Simulation summary

Task: estimate the PBEsol+DMFT result for Nb3Au (Pm-3n) (-3% biaxial strain in the (111) plane).
Answer: maximum long-time d-shell magnetic moment in the paramagnetic phase 0.175 Bohr magnetons, highest instantaneous on-site magnetic moment of the d electrons 1.752 Bohr magnetons and effective mass enhancement 1.149

Q: What does HSE06 give for NaAgI6 (P-1, #2)?
A: The calculated energy gap is 0.88 eV.

Q: What does HSE06 give for MgTaAu6 (P4/mmm, #123) ((100) in-plane biaxial strain of +1.2%)?
A: The near-Fermi-level density of states (DOS, window half-width ≈ 0.2 eV) is 0.385 states/eV per atom, the strain energy is -0.553 meV atom⁻¹ and the direction-averaged in-plane stress σ_ip (positive for tension) is -0.080 GPa.

Task: estimate the BLYP result for CsBrF2 (P63/mmc, #194).
Answer: minimum optical phonon frequency ω_min at the Γ point (imaginary modes negative) 13.64 cm-1

Q: What does GLLB-SC give for AlBN2 (P-4m2) (-3% biaxial strain in the (110) plane) (remark: doubtful)?
A: The direction-averaged hole mass m_h (harmonic mean) is 1.129 m_e.

Q: What does HSE06 give for dipotassium peroxide (Cmce, #64) (ε_[100] = -0.75%, uniaxial)?
A: The lattice parameter along the a axis is 6.695 Å, the b lattice parameter is 7.012 Å, the c-axis length is 6.525 Å, the calculated density is 2.390 g/cm³, the mean NN distance is 2.087 Å and the shortest O nearest-neighbour distance is 1.492 Å.
As measured, KO (Cmce) has a = 6.736, b = 7.001, c = 6.479 Å (diffraction, on the paper's own axes). As measured, unstrained KO (Cmce) has a density of 2.4 g/cm³.

Task: estimate the PBEsol+SOC result for YbFe2Ge2 (I4/mmm) (no spin) (remark: 4f levels left out).
Answer: calculated energy gap 0.00 eV
In the lab, YbFe2Ge2 (I4/mmm) shows a band gap of 0 eV (a metal, no gap).

Task: estimate the MS-B86bl result for PuRh3 (Pm-3m).
Answer: volume 15.3 Å³ per atom
When it is measured, the volume is 16.11 Å³/atom (diffraction).